First-principles data

When InAlPSb (space group Pmm2) (at 3 GPa) is calculated with HSE06, the computed band gap is 0.98 eV.

When YPSe4 (space group P-1) is calculated with r2SCAN+rVV10 (remark: doubtful: it includes the strain energy of another functional's geometry), the formation energy is -0.99 eV/atom.

When Be2HgZnTe4 (space group Cm) is calculated with HSE06, the computed smallest direct gap is 1.980 eV.

When hexagonal MoAl5 (space group P-62m, No. 189) is calculated with HSE06, the density of states within about 0.2 eV of the Fermi level is 0.440 states/eV per atom.

When orthorhombic ordered Ga0.5Al0.5BSb2 (space group Pmm2, No. 25) (biaxial ε∥ = +3%, (001) plane) is calculated with optPBE-vdW, the energy relative to the unstrained cell is 14.49 meV/atom and the mean in-plane stress, positive in tension is 3.007 GPa.

We ran r2SCAN on rhombohedral GaAlB3N5 (space group R3m, No. 160) (biaxial ε∥ = +1.5%, (0001) plane) and found that its lattice constant a is 2.849 Å, its lattice constant c is 34.39 Å, its density is 4.105 g/cm³, its mean distance to the nearest neighbour is 1.627 Å, its shortest distance from Al to its first shell of neighbours is 1.800 Å and its longest distance from Al to its first shell of neighbours is 1.874 Å.

We ran r2SCAN on chalcopyrite silver gallium sulfide (uniaxial [001] strain of -0.75%) and found that its lattice constant a is 5.773 Å, its lattice constant c is 10.31 Å, its density is 4.671 g/cm³, its mean distance to the nearest neighbour is 2.353 Å, its shortest distance from Ag to its first shell of neighbours is 2.557 Å and its longest distance from Ag to its first shell of neighbours is 2.557 Å. As measured, unstrained AgGaS2 (I-42d) has a = 5.74, c = 10.26 Å (powder XRD) and a density of 4.58 g/cm³.

We ran PBEsol on LuRhF6 (space group R-3) (remark: doubtful: two programs disagree under PBEsol) and found that its volume is 15.0 Å³/atom.

When rhombohedral manganese (Mn) (space group R-3m, No. 166) (under 15 GPa pressure) is calculated with r2SCAN-L, the volume is 10.1 Å³/atom. Measurements on Mn (I-43m) at ambient pressure find a volume of 12.21 Å³/atom (298 K, diffraction).

When CaTiPt2In (space group I-4m2) is calculated with r2SCAN (remark: without LO-TO splitting), the highest zone-center phonon frequency is 231 cm-1.

We ran HSE06 on hexagonal RhAl3 (space group P63/mmc, No. 194) and found that its formation energy is -0.80 eV/atom.

When orthorhombic ordered Ga0.75Al0.25As0.5Sb0.5 (space group Pmm2, No. 25) (biaxial ε∥ = +0.8%, (100) plane) is calculated with MACE-MPA-0+D3(BJ) (machine-learned potential), the volume is 25.9 Å³/atom.

When monoclinic aluminum monoselenide (AlSe) (space group C2/m, No. 12) is calculated with rev-vdW-DF2, the volume is 26.0 Å³/atom.

When trigonal ordered BeHg0.5Zn0.5S2 (space group P3m1, No. 156) is calculated with HSE06, the density is 4.678 g/cm³, the mean distance to the nearest neighbour is 2.203 Å, the lattice constant a is 3.678 Å, the lattice constant c is 12.49 Å and the mean distance from the S site to its 4 nearest neighbours is 2.295 Å.

When trigonal Ta2W7 (space group P-3m1, No. 164) is calculated with EAM (force field), the shear modulus (Hill average) is 134.0 GPa, the Young's modulus (Hill average) is 346.9 GPa, the elastic constant C11 is 465.1 GPa, the elastic constant C12 is 193.5 GPa, the elastic constant C13 is 186.4 GPa and the elastic constant C33 is 471.0 GPa.

We ran PBEsol on tetragonal GeSi5 (space group I-4m2, No. 119) (under 1 GPa pressure) (remark: doubtful: two programs disagree under PBEsol) and found that its lattice thermal conductivity along the c axis at 300 K is 45.90 W/(m K).